Computed values

When LaNiO₃ in Imma ((001) biaxial strain, ε = -1.5%) is calculated with DFT (r2SCAN), the density of states within about 0.2 eV of the Fermi level is 0.278 states/eV per atom, the energy relative to the unstrained cell is 5.222 meV/atom and the mean in-plane stress, positive in tension is -4.907 GPa.
We ran AM05 on SrRu2Se6 in P-31m and found that its density of states within about 0.2 eV of the Fermi level is 0.369 states/eV per atom.
We ran PBEsol+SOC on CrV2ZnN in P4/mmm (on the lattice of CrFe2ZnN) and found that its density of states within about 0.2 eV of the Fermi level is 1.231 states/eV per atom and its largest spin moment on one atom is 0.044 μB.
We ran DFT (LDA) on LaFeO3 in Imma and found that its density of states within about 0.2 eV of the Fermi level is 0.717 states/eV per atom, its spin polarisation near the Fermi level is -59.75 % and its largest spin moment on one atom is 2.800 μB. Measurements on LaFeO3 (Pnma) find an ordered moment of 4.65 μB (for Fe, 43 K, neutron powder diffraction).
When GdSc₂ZnN in P4/mmm (pressure: 10 GPa) is calculated with PBEsol+SOC, the density of states within about 0.2 eV of the Fermi level is 0.732 states/eV per atom, the largest spin moment on one atom is 6.815 μB and the largest orbital moment on one atom, in size is 0.012 μB.
When delta-Pd₂Al₃ (applied [0001]–[11-20] shear of +3.38%) is calculated with DFT (PBEsol), the density of states within about 0.2 eV of the Fermi level is 0.233 states/eV per atom, the energy relative to the unstrained cell is 3.697 meV/atom and the shear stress is 2.252 GPa.
We ran DFT (r2SCAN) on NbSn₂S₆ in P-31m and found that its density of states within about 0.2 eV of the Fermi level is 0.245 states/eV per atom.
We ran DFT (r2SCAN) on Ag4SrCS in P-6m2 (on the lattice of Na4SrCS) and found that its density of states within about 0.2 eV of the Fermi level is 0.270 states/eV per atom.